ordered Ga0.75Al0.25N (#6), C at the N position (C_N) (site 1 of 4), 25% C-doped | DFT-LDA | calculated width of the largest electronic gap close to EF: 1.327 eV | calculated energy of the lowest unoccupied state relative to the highest occupied state: 0.000 eV [lab value: Ga0.75Al0.25N (alloy, amorphous): optical gap 4.1 eV (film, from transmission cutoff near 300 nm, UV-visible transmission)]
Sb2Te3 (#166), 2D form, 2L | HSE | electron affinity: 4.26 eV
Ru3IrNi2Al6 (P4mm), Cu substituting for Ni (site 2 of 2), 1 in 4 | rSCAN (remark: doubtful: the average over energy may be far from the value at the Fermi level itself, and can even change the other way) | density of electronic states g(E) within roughly 0.4 eV on either side of the Fermi level: 0.335 states/eV per atom
ordered Mg0.25Zn0.75O (#8), neutral vacancy on the Zn sublattice (V_Zn) (site 3 of 3), biaxially strained by -2.4% in the (11-20) plane, cell of 32 atoms | r²SCAN (remark: doubtful: the moment doesn't fit the electron count, so bands are partly filled on this k-mesh) | calculated width of the largest electronic gap close to EF: 1.756 eV | calculated energy of the lowest unoccupied state relative to the highest occupied state: 0.000 eV [lab value: Mg0.25Zn0.75O (alloy, wurtzite, P63mc): band gap 3.8 eV (film, 300 K, optical absorption)]
CuRuBC(010) surface (#38), 5.3 Å slab | r²SCAN | electron work function: 4.98 eV
TaVO4 (#119) | GGA-PBEsol | mean atomic volume: 12.0 Å^3/atom
CrCuS2 (#160), Te at the S position (Te_S) (4-fold site), 1 of 14 replaced | revTPSS (remark: doubtful: it includes the strain energy of another functional's geometry) | substitution energy: 1.43 eV
GaAgNBr (#160), Si at the Ga position (Si_Ga), 1 of 7 replaced | PBE+D3(BJ) (remark: doubtful: it includes the strain energy of another functional's geometry) | substitution energy: -0.35 eV
PdPtTe2Se2 (P3m1), neutral Pt vacancy, 24-atom cell, from the pure elements | GGA-PBE (remark: doubtful: it includes the strain energy of another functional's geometry) | energy of formation: 1.42 eV
AuCu2Al (Pmmm), (110) surface, 4.4 Å film | revPBE (remark: doubtful: it includes the strain energy of another functional's geometry) | surface energy σ: 0.69 J/m^2
Ta2O5 (#12), N at the O position (N_O) (site 1 of 3), 5% N-doped | PBE0@PBE | calculated energy of the lowest unoccupied state relative to the highest occupied state: 2.598 eV | net magnetic moment of the simulation cell (spin only): 1 μ_B | largest local spin magnetic moment μ_spin: 0.263 μ_B
alpha-SnO, 2D form, 3L | PBEsol+D3(BJ) | electron affinity: 4.20 eV [lab value: SnO (P4/nmm): electron affinity 3.8 eV (printed film about 4 nm thick, UPS)]